DFT results

hexagonal BaMg6Ag4 (P-6m2), +6.75% shear strain between [11-20] and [0001]
functional: r2SCAN+D4
theoretical band gap: 0.00 eV

CaFe4Sb12 (Im-3)
functional: PET-OMat-S (machine-learned potential)
volume: 22.8 Å³ per atom

trigonal U3O8 (P-31m), +3.6% shear strain between [1-100] and [11-20]
functional: DFT-PBEsol
mean distance to the nearest neighbour: 2.115 Å
shortest distance from O to its first shell of neighbours: 2.065 Å
longest distance from O to its first shell of neighbours: 2.671 Å

orthorhombic Fe2CoB2 (Immm), at 5 GPa
functional: DFT-PBEsol
lattice constant a: 3.001 Å
lattice constant b: 4.310 Å
lattice constant c: 6.342 Å
density: 7.784 g/cm³
mean distance to the nearest neighbour: 1.949 Å
shortest distance from Fe to its first shell of neighbours: 2.139 Å

cubic VPt3 (Pm-3m)
functional: DFT (LDA)
remark: doubtful: the run may have ended in a false, metastable or unconverged electronic or spin state
density of states within about 0.2 eV of the Fermi level: 1.853 states/eV per atom
mean Fermi velocity: 1.843 10⁵ m/s
largest spin moment on one atom: 0.001 μB
experimental value: VPt3 (phase not stated): ordered moment 1 μB (for V, 1.7 K, atomically ordered)

GeV2C2Sn (I-4m2)
functional: PET-OMat-S (machine-learned potential)
lowest optical phonon at the zone centre (negative if imaginary): -36.28 cm⁻¹

cubic Sc2PdCu (Fm-3m)
functional: vdW-DF3-opt1
bulk modulus: 113 GPa

anticotunnite Li2O, at 16 GPa
functional: rigid-ion Morse (force field)
volume: 6.9 Å³ per atom
experimental value: Li2O (Fm-3m) at ambient pressure: volume 8.26 Å³/atom (diffraction)

trigonal Ge3Pb4C5 (P3m1)
functional: PET-OMat-S (machine-learned potential)
volume: 18.3 Å³ per atom

CuBeSe2 (I-42d), -0.5% uniaxial strain along [110]
functional: DFT-HSE06
theoretical band gap: 0.00 eV

monoclinic AgInSe2 (Pm), Pm order with 67% unlike pairs
functional: DFT-PBEsol
density: 5.790 g/cm³
mean distance to the nearest neighbour: 2.603 Å
experimental value: AgInSe2 (chalcopyrite, I-42d): density 5.81 g/cm³ (X-ray)

monoclinic Rh10HfGe5 (Pm)
functional: DFT-PBEsol
volume: 14.1 Å³ per atom

orthorhombic NiTaMo4 (Cmmm)
functional: AM05
remark: doubtful: it includes the strain energy of another functional's geometry
energy of formation: 0.13 eV per atom

simple cubic As
functional: PET-OMAD-S (machine-learned potential)
shear modulus (Hill average): 44.51 GPa
Young's modulus (Hill average): 113.1 GPa
elastic constant C11: 176.9 GPa
elastic constant C12: 34.74 GPa
elastic constant C44: 32.22 GPa
Poisson's ratio (Hill average): 0.271
experimental value: As (R-3m): Young's modulus 39 GPa

tetragonal SrCuOF (P4/nmm)
functional: DFT-PBEsol
density: 5.804 g/cm³
mean distance to the nearest neighbour: 2.302 Å
lattice constant a: 3.605 Å
lattice constant c: 8.197 Å
mean distance from the O site to its 4 nearest neighbours: 2.212 Å

monoclinic C10H8BrAs3O2 (P2_1/m)
functional: HSE06+D3(BJ)
theoretical smallest direct gap: 2.349 eV
hole mass (harmonic mean over directions): 1.271 m_e

rhombohedral Cd3Zn2Se4Te (R3m)
functional: r2SCAN+rVV10
volume: 27.1 Å³ per atom

monoclinic CI2OS (P2_1/c)
functional: r2SCAN+D3(BJ)
hole mass (harmonic mean over directions): 1.795 m_e
shear modulus (Hill average): 3.75 GPa
Young's modulus (Hill average): 9.47 GPa
Poisson's ratio (Hill average): 0.262

Nb3Ni2 (P63/mmc)
functional: DFT (LDA)
theoretical band gap: 0.00 eV

orthorhombic CuAgC4N6 (Amm2), +2% biaxial strain in the (001) plane
functional: DFT-PBEsol
remark: doubtful
hole mass (harmonic mean over directions): 3.185 m_e

orthorhombic MnGeO2 (Cmc2_1), +2% biaxial strain in the (010) plane
functional: SCAN+rVV10
theoretical smallest direct gap: 1.492 eV

Fe2Mn (Immm)
functional: MACE-MPA-0 (machine-learned potential)
remark: not the ground state
volume: 10.7 Å³ per atom

tetragonal NbRu5CoAl5 (I-4m2)
functional: DFT-r2SCAN
energy of formation: -0.70 eV per atom

monoclinic Sn8TeS7 (Cm)
functional: rev-vdW-DF2
energy of formation: -0.54 eV per atom